DFT results

Formula	Symmetry	System	Method	Remark	Result	experimental value
VSnSe4	P-3m1	-3.6% biaxial strain in the (0001) plane	LDA (VWN)	-	spin polarisation near the Fermi level 17.13 %; largest local magnetic moment (spin contribution) 0.788 Bohr magnetons	-
AgIn	P4mm, no. 99	started as P4mm	MACE-MPA-0 (machine-learned potential)	doubtful: it relaxed to a cell whose proportions differ from the given one's by over 8%	ΔE_f 0.01 eV/atom	-
Ga3PAs2	P3m1, no. 156	-3% uniaxial strain along [1-100], other dimensions held	optB88-vdW	-	theoretical band gap E_g 0.81 eV	-
KRbSn2O3	R-3m, no. 166	-	vdW-DF-C09	-	theoretical minimum vertical band gap 1.089 eV	-
Ti2MoAl	Fm-3m, no. 225	-	EAM (force field)	-	average volume per atom 17.5 Å³/atom	-
cubic BaTiO3	Pm-3m	+2.4% biaxial strain in the (111) plane	rigid-ion Morse (force field)	-	average volume per atom 13.3 Å³/atom	unstrained BaTiO3 (Pm-3m): volume = 13.61 Å³/atom (diffraction)
Mg2PdAl	F-43m, no. 216	on the lattice of Li2PdAl	DFT (PBEsol)	-	density of electronic states g(E) within roughly 0.2 eV on either side of the Fermi level 0.231 states/eV per atom; mean Fermi speed 10.32 10⁵ m/s; direction-averaged Drude plasma frequency 6.996 eV; bulk resistivity × MFP, directional mean 10.68 10⁻¹⁶ Ω m²	-
lithium niobite	P-3m1, no. 164	-	DFT (PBEsol)	-	average volume per atom 10.4 Å³/atom	LiNbO2 (P63/mmc): volume = 9.66 Å³/atom (diffraction)
scheelite hafnium germanate	-	-1.5% uniaxial strain along [100]	DFT (PBE)	doubtful	direction-averaged hole mass m_h (harmonic mean) 1.333 m_e	-
wurtzite cadmium monosulfide	P63mc, no. 186	-	MACE-MPA-0+D3(BJ) (machine-learned potential)	-	compression modulus 56 GPa	bulk modulus = 59 GPa (hexagonal, 293 K, polycrystal average from single-crystal data)
AgBi2	I4/mmm, no. 139	on the lattice of AgIn2	DFT (PBEsol)	-	mean nearest-neighbour (NN) spacing 2.975 Å; avg. NN distance at the Bi site (12 neighbors) 3.175 Å	-
CrReO6	P4/mmm, no. 123	at 10 GPa	PET-MAD-S 1.6 (machine-learned potential)	-	average volume per atom 11.9 Å³/atom	-
molybdenum(IV) selenide	-	freestanding sheet, -0.5% uniaxial strain along a shortest lattice vector	GFN1-xTB (tight binding)	-	ΔE vs. the undeformed cell 0.188 meV atom⁻¹; in-plane uniaxial stress (+ tensile, − compressive) -0.376 N/m	-
Hg6S2Se3Te	P3m1, no. 156	-2% biaxial strain in the (0001) plane	Stillinger-Weber (force field)	-	average volume per atom 27.3 Å³/atom	-
RuRh2CoAl4	P4mm	-2.25% biaxial strain in the (001) plane	DFT (PBEsol)	-	average volume per atom 12.4 Å³/atom	-
bcc elemental iron	Im-3m, no. 229	-	DFT (LDA)	-	average volume per atom 10.5 Å³/atom	volume = 11.70 Å³/atom (8 K, diffraction)
LiFe6Ga4	R-3m, no. 166	-1.5% biaxial strain in the (0001) plane	DFT (PBEsol)	-	lattice parameter a 4.915 Å; lattice parameter c 19.51 Å; density 7.580 g/cm^3; mean nearest-neighbour (NN) spacing 2.416 Å; minimum first-shell coordination distance d_min of Fe 2.391 Å; longest Fe–X distance (X = first-shell neighbor) 2.705 Å	-
In2AlP2Sb	Imm2, no. 44	-3% biaxial strain in the (001) plane, other dimensions held	DFT (PBEsol)	-	mean nearest-neighbour (NN) spacing 2.472 Å; minimum first-shell coordination distance d_min of Al 2.377 Å; longest Al–X distance (X = first-shell neighbor) 2.571 Å	-
Tl-1201 (Sr2CuTlO5)	P4/mmm	-	MACE-MPA-0 (machine-learned potential)	-	ΔE_f -1.75 eV/atom	-
ordered In0.75Ga0.25N	P-43m, no. 215	+2.4% biaxial strain in the (110) plane	mBJ	-	theoretical minimum vertical band gap 0.790 eV	-
Bi2TiAlO6	Amm2, no. 38	+2% uniaxial strain along [010]	DFT (PBEsol)	-	density of electronic states g(E) within roughly 0.2 eV on either side of the Fermi level 0.370 states/eV per atom; spin polarisation near the Fermi level 40.29 %; largest local magnetic moment (spin contribution) 0.357 Bohr magnetons; ΔE vs. the undeformed cell 2.616 meV atom⁻¹; σ_uniaxial (tensile > 0) 3.737 GPa	-
Zr2SbN2	I4/mmm, no. 139	at 2 GPa	DFT (PBEsol)	-	density of electronic states g(E) within roughly 0.2 eV on either side of the Fermi level 0.133 states/eV per atom	-
GaAl2InO6	Cm, no. 8	+2% biaxial strain in the (001) plane, other dimensions held	DFT (PBEsol)	-	theoretical minimum vertical band gap 1.877 eV	-
titanium monoarsenide	P63/mmc, no. 194	-0.5% uniaxial strain along [1-100]	DFT (LDA)	-	density of electronic states g(E) within roughly 0.2 eV on either side of the Fermi level 0.406 states/eV per atom; ΔE vs. the undeformed cell 0.189 meV atom⁻¹; σ_uniaxial (tensile > 0) -0.778 GPa	-
Al8N5P3	P3m1, no. 156	-	DFT (PBEsol)	doubtful: it includes the strain energy of another functional's geometry	ΔE_f -0.87 eV/atom	-
zirconium silicon telluride	P4/nmm, no. 129	-1% uniaxial strain along [110]	hybrid DFT (HSE06)	-	theoretical band gap E_g 0.00 eV	-
Hf3SnO8	P-4m2	-	DFT (PBEsol)	doubtful	direction-averaged hole mass m_h (harmonic mean) 1.673 m_e	-
L10 FeNi	P4/mmm	-3% uniaxial strain along [110], other dimensions held	DFT (PBE)	-	frequency of the lowest Γ-point optical mode (negative values denote imaginary frequencies) 211.7 cm⁻¹	-
PbSnS3	R3m, no. 160	+1.6% biaxial strain in the (0001) plane	rev-vdW-DF2	-	ΔE vs. the undeformed cell 2.409 meV atom⁻¹; average in-plane normal stress (+ tensile, − compressive) 0.966 GPa	-
Nb3MoSi8	P2/m, no. 10	-	optB86b-vdW	-	density of electronic states g(E) within roughly 0.4 eV on either side of the Fermi level 0.300 states/eV per atom	-
InGa2Sb3	P3m1, no. 156	-	DFT (PBEsol)	-	frequency of the lowest Γ-point optical mode (negative values denote imaginary frequencies) 31.70 cm⁻¹	-
Ni3Cu	I4/mmm, no. 139	-	BLYP	-	net spin moment 0.38 Bohr magnetons per atom	-